Formula, Symmetry, Case, Method, Remark, Result, experimental value
CdZnS2, Pmn21, -, vdW-DF3-opt1, -, average volume per atom 22.0 A^3/atom, -
In3AgLa, "I4mm, tetragonal", -, r²SCAN+rVV10, -, average volume per atom 25.2 A^3/atom, -
In2AgZnZr2, "P-6m2, hexagonal", -, HISS, -, electronic density of states near the Fermi level (within about 0.4 eV) 0.379 states/eV per atom, -
IrCo2Al3, Cmmm, -, PET-OMat-S (machine-learned potential), without LO-TO splitting, top zone-centre optical mode 385 cm^-1, -
Al2Se2S, "Cm, monoclinic", -, PET-MAD-S 1.6+D3(BJ) (machine-learned potential), -, B_0 45 GPa, -
BaAuInGe2, I-4m2, on the lattice of BaAuAgGe2, r2SCAN, -, "electronic density of states near the Fermi level (within about 0.2 eV) 0.225 states/eV per atom; directionally averaged bare plasma frequency 3.990 eV; in-plane Drude plasma frequency 4.183 eV; ħω_p,c 3.571 eV; ρ_0λ averaged over transport directions 26.70 10⁻¹⁶ Ω m²; in-plane ρλ product 24.52 10⁻¹⁶ Ω m²", -
Cd3Mg2Se2S3, "Cm, monoclinic", -, PBEsol, -, formation energy -0.90 eV atom⁻¹, -
Mg2AsP7, P1, +2% biaxial strain in the (001) plane, HSE06, without LO-TO splitting, top zone-centre optical mode 488 cm^-1, -
ZnAuLu2, "Pm, monoclinic", -, MACE-MPA-0 (machine-learned potential), without LO-TO splitting, top zone-centre optical mode 139 cm^-1, -
cerium oxytelluride (Ce2O2Te), "P-3m1, trigonal", -, HSE06, -, average volume per atom 21.7 A^3/atom, Ce2O2Te (I4/mmm): volume = 21.38 Å³/atom (diffraction)
RhRuMoSi, "I4/mmm, tetragonal", -, PET-OMat-S (machine-learned potential), -, shear modulus (VRH average) 137.4 GPa; modulus of elasticity (Hill average) 348.7 GPa; maximum zone-centre vibrational frequency of the computational cell 364.9 cm^-1; VRH Poisson's ratio 0.269; polycrystalline longitudinal elastic wave velocity v_l 6.610 km/s; transverse wave speed c_T in a polycrystalline solid 3.718 km/s, -
Ti2SiSn, "I-4m2, tetragonal", -, HSE06, -, formation energy -0.37 eV atom⁻¹, -
AlGa2InAs4, "R3m, rhombohedral", -, LDA, without LO-TO splitting, top zone-centre optical mode 368 cm^-1, -
half-Heusler SnPtZr, -, under uniaxial strain of +1.5% in the [001] direction, r2SCAN, -, total energy per atom referenced to zero strain 2.369 meV per atom; uniaxial stress (tension positive) 2.333 GPa, -
Cd2MgSSe2, "Cmc2_1, orthorhombic", -, r²SCAN+SOC, doubtful: it includes the strain energy of another functional's geometry, formation energy -1.04 eV atom⁻¹, -
BaIn2Se4, I422, -, r2SCAN, -, average volume per atom 31.9 A^3/atom, -
CdVI4, "C2/m, monoclinic", -, rVV10, -, harmonic average of the effective mass of holes over crystal directions 1.786 m_0; shear modulus (VRH average) 10.58 GPa; modulus of elasticity (Hill average) 27.37 GPa; largest single-site spin moment (m_max) 2.707 μ_B; VRH Poisson's ratio 0.294, -
Na3TeO3F3, R3, -, HSE06, -, calculated minimum direct band gap 4.690 eV, -
GaPtBa, "P6_3/mmc, hexagonal", in the unit cell of SrPtGa, HSE06, -, electronic density of states near the Fermi level (within about 0.2 eV) 0.610 states/eV per atom, -
Cd2Pb2S3Se, "R-3m, rhombohedral", -, PBEsol, doubtful, ⟨ε_∞⟩ 14.91; static refractive index n(0) averaged over directions 3.862, -
La2Cs2SSe3, "P3m1, trigonal", biaxially strained by +1.5% in the (0001) plane, r2SCAN, -, total energy per atom referenced to zero strain 3.488 meV per atom; mean in-plane stress (negative in compression) 1.034 GPa, -
Ge3S5Se, Cm, +1% biaxial strain in the (001) plane, r²SCAN+rVV10, -, distance from Se to its farthest first-shell neighbor 2.521 Å; out-of-plane strain ε_⊥ for the (001) orientation -0.692 %, -
GaAlBAs3, P3m1, at 7.5 GPa, HSE06, -, calculated E_g 1.31 eV, -
Pb2SiGe2C, P3m1, -, rev-vdW-DF2, doubtful: it includes the strain energy of another functional's geometry, enthalpy of mixing ΔH_mix from the P3m1 end members Pb2SiGe3 and Pb2SiC3 68.19 meV per atom, -
CoIrPt4, C2/m, -, AM05, doubtful: it includes the strain energy of another functional's geometry, enthalpy of mixing ΔH_mix from the Immm end members IrPt2 and CoPt2 -8.827 meV per atom, -
Hf3TaO, Pm-3m, "+4.5% uniaxial strain along [110], other dimensions held", HISS+SOC, -, calculated E_g 0.00 eV, -
GeSiO4, Cmmm, -1% biaxial strain in the (001) plane, rigid-ion Morse (force field), -, average volume per atom 8.8 A^3/atom, -
GaIr2Mg, "P4/mmm, tetragonal", -, PET-OMat-S (machine-learned potential), without LO-TO splitting, top zone-centre optical mode 340 cm^-1, -
HfTaNbC3, Imm2, -, r2SCAN, -, lowest q = 0 optical phonon frequency ν_opt (minus sign if imaginary) 131.9 cm^-1, -
Sr4Po3S, "Pm-3m, cubic", -, PBEsol, doubtful: the cell and its end members may not have kept one structure, enthalpy of mixing ΔH_mix from the Fm-3m end members SrPo and SrS 99.60 meV per atom, -
Ag2ZnSc, "P4mm, tetragonal", in the unit cell of ScAuAg2, PBEsol, -, "electronic density of states near the Fermi level (within about 0.2 eV) 0.645 states/eV per atom; mean Fermi velocity ⟨v_F⟩ 3.925 10⁵ m/s; directionally averaged bare plasma frequency 4.633 eV; in-plane Drude plasma frequency 4.499 eV; ħω_p,c 4.891 eV; ρ_0λ averaged over transport directions 11.44 10⁻¹⁶ Ω m²", -
SnHf2S2Se4, "P3m1, trigonal", under uniaxial strain of +2% in the [11-20] direction, rev-vdW-DF2, -, calculated minimum direct band gap 1.251 eV, -